Calculated properties

Q: What does GGA-PBEsol give for Cs2NaMnH6 (P-3m1) ((0001)-plane biaxial strain: -1.5%)?
A: The largest spin moment on one atom is 2.074 μB, the magnetocrystalline anisotropy (positive for an easy axis) is -0.058 meV/atom, the magnetocrystalline anisotropy per volume (positive for an easy axis) is -0.521 MJ/m³, the orbital moment of the most magnetic element is -0.016 μB, the energy relative to the unstrained cell is 1.176 meV/atom and the mean in-plane stress, positive in tension is -0.562 GPa.

Q: What does HSE give for AuAgS4 (P2/c) (+3% biaxial strain in the (001) plane)?
A: The lattice constant a is 8.284 Å, the lattice constant b is 4.519 Å, the lattice constant c is 8.498 Å, the density is 5.386 g/cm³, the mean distance to the nearest neighbour is 2.185 Å and the shortest distance from S to its first shell of neighbours is 2.038 Å.

Q: What does AM05 give for fcc Fe (-1.5% uniaxial strain parallel to [110])?
A: The volume is 11.4 Å³/atom.
When unstrained Fe (Fm-3m) is measured, the volume is 11.58 Å³/atom (diffraction).

Q: What does r²SCAN give for MgHf2Pt4Zn (R-3m) (+1.2% uniaxial strain parallel to [0001])?
A: The mean transverse strain is -0.439 %.

Task: estimate the HSE12 result for Sr2CuZn2Sb3 (P63/mmc) (pressurized to 1.5 GPa).
Answer: computed smallest direct gap 0.361 eV

Task: estimate the r²SCAN+D3(BJ) result for C18H10Cl2O2Se2 (P-1) (remark: doubtful).
Answer: electron effective mass 5.34 m_e

Task: estimate the GGA-PBEsol result for InAl2B2As5 (R3m).
Answer: formation energy 0.05 eV/atom

Q: What does r²SCAN+D3(BJ) give for LiSbO2 (P21/m)?
A: The hole mass (harmonic mean over directions) is 1.018 m_e.